* CN$_2$NbTi$_2$ (space group P3m1, No. 156), at the lattice parameters of Hf$_2$NbCN$_2$: DFT-PBEsol resistivity times mean free path, ρλ (along c) 9.615 10⁻¹⁶ Ω m²
* alpha-Sn: LAK density of states within about 0.4 eV of the Fermi level 0.034 states/eV per atom
* In$_2$IrLi (space group Fm$\bar{3}$m, No. 225): DFT-PBEsol (remark: without LO-TO splitting) highest zone-center phonon frequency 329 cm⁻¹
* gamma-HZr (space group P4$_2$/mmc, No. 131), shear strain of +2.25% between the [001] and [100] directions: DFT-PBE density of states within about 0.2 eV of the Fermi level 0.545 states/eV per atom, mean Fermi velocity 3.104 10⁵ m/s, Drude plasma energy (mean over directions) 3.962 eV, resistivity times mean free path, ρλ (mean over directions) 12.98 10⁻¹⁶ Ω m², energy relative to the unstrained cell 0.962 meV/atom, shear stress 1.060 GPa
* hexagonal B$_2$Mg, -1.6% [0001] uniaxial strain: vdW-DF-cx volume 9.6 Å³ per atom [experiment: unstrained B2Mg (P6/mmm): volume = 9.68 Å³/atom (diffraction)]
* Nb$_2$TaW (space group Fm$\bar{3}$m, No. 225): DFT-r2SCAN elastic constant C44 44.54 GPa, Poisson's ratio (Hill average) 0.381, longitudinal speed of sound in a polycrystal 4.677 km/s, transverse speed of sound in a polycrystal 2.053 km/s, elastic Debye temperature 266.5 K
* antifluorite Li$_2$S (space group Fm$\bar{3}$m, No. 225), (111) plane strained biaxially by -1.2%: DFT-PBEsol Poisson's ratio (Hill average) 0.195, longitudinal speed of sound in a polycrystal 7.288 km/s, transverse speed of sound in a polycrystal 4.485 km/s, elastic Debye temperature 600.2 K
* Nb6InSn (space group Pm-3): MS2 formation energy -0.16 eV per atom
* ordered Sc$_{0.5}$In$_{0.5}$N (space group R$\bar{3}$m, No. 166): PET-OMAD-S (machine-learned potential) lowest optical phonon at the zone centre (negative if imaginary) 145.9 cm⁻¹
* antiperovskite Sc3InC (space group Pm-3m): DFT-PBEsol bulk modulus 106 GPa
* ordered Mg$_{0.5}$Cd$_{0.5}$Se (space group P3m1, No. 156): DFT-PBEsol lowest optical phonon at the zone centre (negative if imaginary) 41.79 cm⁻¹, mean lattice thermal conductivity at 300 K 6.750 W/(m K), lattice thermal conductivity across the c axis at 300 K 7.074 W/(m K), lattice thermal conductivity along the c axis at 300 K 6.103 W/(m K), mean lattice thermal conductivity at 300 K with a single isotope of each element 6.948 W/(m K)
* B$_2$PSb (space group R3m, No. 160), -1.5% [0001] uniaxial strain: r2SCAN+D4 hole mass (harmonic mean over directions) 0.239 m_e, energy relative to the unstrained cell 3.478 meV/atom, uniaxial stress, positive in tension -5.017 GPa
* Sr2PdO3 (space group Immm): WC volume 14.9 Å³ per atom [experiment: volume = 15.05 Å³/atom (diffraction)]
* CMoW (space group I$\bar{4}$m2, No. 119): DFT-PBEsol formation energy -0.10 eV per atom
* AsCNb$_2$ MAX phase: PW91 density of states within about 0.2 eV of the Fermi level 0.361 states/eV per atom
* zinc blende TeZn, (001) plane strained biaxially by -0.5%: DFT (LDA) volume 27.0 Å³ per atom [experiment: unstrained TeZn (F-43m): volume = 28.22 Å³/atom (diffraction)]